Simulation summary

## In7N3Sb4 (R3), at 6 GPa
HISS+SOC results
remark: doubtful
computed smallest direct gap: 0.613 eV

## FeNi5Ga2 (I4/mmm, tetragonal)
GGA-PBEsol results
Poisson's ratio (Hill average): 0.328
longitudinal speed of sound in a polycrystal: 5.780 km/s
transverse speed of sound in a polycrystal: 2.922 km/s
elastic Debye temperature: 436.5 K

## TiMoPtAl (Pmmm, orthorhombic)
HSE results
density of states within about 0.2 eV of the Fermi level: 0.636 states/eV per atom
mean Fermi velocity: 3.906 10⁵ m/s

## TiGe (Cmcm, orthorhombic)
r²SCAN results
remark: without LO-TO splitting
highest zone-center phonon frequency: 302 cm-1

## CaHfIr (P4/nmm, tetragonal)
DFT-LDA results
volume: 23.0 Å³/atom

## hexagonal close-packed Ba
GGA-PBEsol results
remark: doubtful
Poisson's ratio (Hill average): 0.274
transverse speed of sound in a polycrystal: 1.069 km/s
elastic Debye temperature: 91.64 K
experiment: Ba (Im-3m): Debye temperature 110 K (low temperature); Ba (W type (bcc), Im-3m): transverse speed of sound 1160 m/s, or 1.16 km/s; Ba (bcc, Im-3m): Poisson's ratio 0.28

## Sc2SnSe2S2 (Cm)
SOGGA results
formation energy: -1.37 eV/atom

## Ga4TeSeS2 (Cm, monoclinic)
rVV10 results
volume: 26.0 Å³/atom

## Ga4NAs2Sb (I-42m, tetragonal)
HSE results
computed smallest direct gap: 0.985 eV

## ScZrGe2As2 (P4mm, tetragonal)
OFR2 results
volume: 18.8 Å³/atom

## Zr2Ru3PdSi3 (Amm2, orthorhombic)
AM05 results
density of states within about 0.2 eV of the Fermi level: 0.680 states/eV per atom

## ZrPdAuSn (F-43m)
HSE results
formation energy: -0.65 eV/atom

## CdBe4S4Se (R3m, rhombohedral)
GGA-PBEsol results
hole mass (harmonic mean over directions): 0.471 m_e

## TaCoNiCu (Pmmm, orthorhombic)
PET-OMat-S (machine-learned potential) results
formation energy: -0.07 eV/atom

## Zr4CN3 (Pm, monoclinic)
GGA-PBEsol results
density of states within about 0.2 eV of the Fermi level: 0.366 states/eV per atom
shear modulus (Hill average): 41.78 GPa
Young's modulus (Hill average): 117.2 GPa
Poisson's ratio (Hill average): 0.403
longitudinal speed of sound in a polycrystal: 6.333 km/s
transverse speed of sound in a polycrystal: 2.552 km/s

## BiSb3Ge2O10 (P1, triclinic)
MACE-MPA-0 (machine-learned potential) results
bulk modulus: 35 GPa

## γ-GaSe (R3m)
DD-r2SCANH results
computed smallest direct gap: 2.229 eV
experiment: band gap 2.0 eV

## K2ScSbTe4 (P2/m)
GGA-PBEsol results
volume: 33.1 Å³/atom

## Ta3Mo5 (P-4m2, tetragonal)
PET-OMAD-S (machine-learned potential) results
formation energy: -0.10 eV/atom

## Hg3Cd5S8 (R3m, rhombohedral)
mBJ results
computed band gap: 1.54 eV

## Zn3STe2 (C222, orthorhombic)
r²SCAN results
lowest optical phonon at the zone centre (negative if imaginary): 51.34 cm⁻¹
mean lattice thermal conductivity at 300 K: 3.123 W/(m K)
mean lattice thermal conductivity at 300 K with a single isotope of each element: 3.156 W/(m K)

## ZnSbAs (P3m1, trigonal)
GGA-PBEsol results
volume: 21.0 Å³/atom

## CePtIn3 (I4mm, tetragonal)
HSE results
net magnetic moment: 0.21 μB/atom

## NaLiZnSiSe4 (Pc, monoclinic)
r²SCAN results
remark: doubtful
hole mass (harmonic mean over directions): 1.434 m_e

## Bi2Te2Se (Cm)
DFT-LDA results
remark: doubtful: it includes the strain energy of another functional's geometry
formation energy: -0.24 eV/atom
experiment: Bi2Te2Se (R-3m): formation enthalpy -112 kJ/mol

## GeO2 (I4/m)
r2SCAN+D3(BJ) results
remark: doubtful: it includes the strain energy of another functional's geometry
formation energy: -1.78 eV/atom
experiment: GeO2 (phase not stated): formation enthalpy -580 kJ/mol (298 K)

## PdSnF6 (R-3), -0.75% biaxial strain in the (0001) plane
rSCAN results
density of states within about 0.2 eV of the Fermi level: 0.917 states/eV per atom

## Ti3NbIn2 (P4/mmm), at 10 GPa
SOGGA11 results
density of states within about 0.2 eV of the Fermi level: 0.708 states/eV per atom

## MgCN2 (R-3m)
GGA-PBEsol results
static dielectric constant: 8.3

## Sr4Ag2N (I4/mmm, tetragonal)
optB88-vdW results
density of states within about 0.2 eV of the Fermi level: 0.507 states/eV per atom

## Y2PdAl6 (P-3m1, trigonal)
PET-MAD-S 1.6 (machine-learned potential) results
formation energy: -0.60 eV/atom

## Sc2InAl3N6 (P3m1)
PET-MAD-S 1.6 (machine-learned potential) results
remark: without LO-TO splitting
highest zone-center phonon frequency: 756 cm-1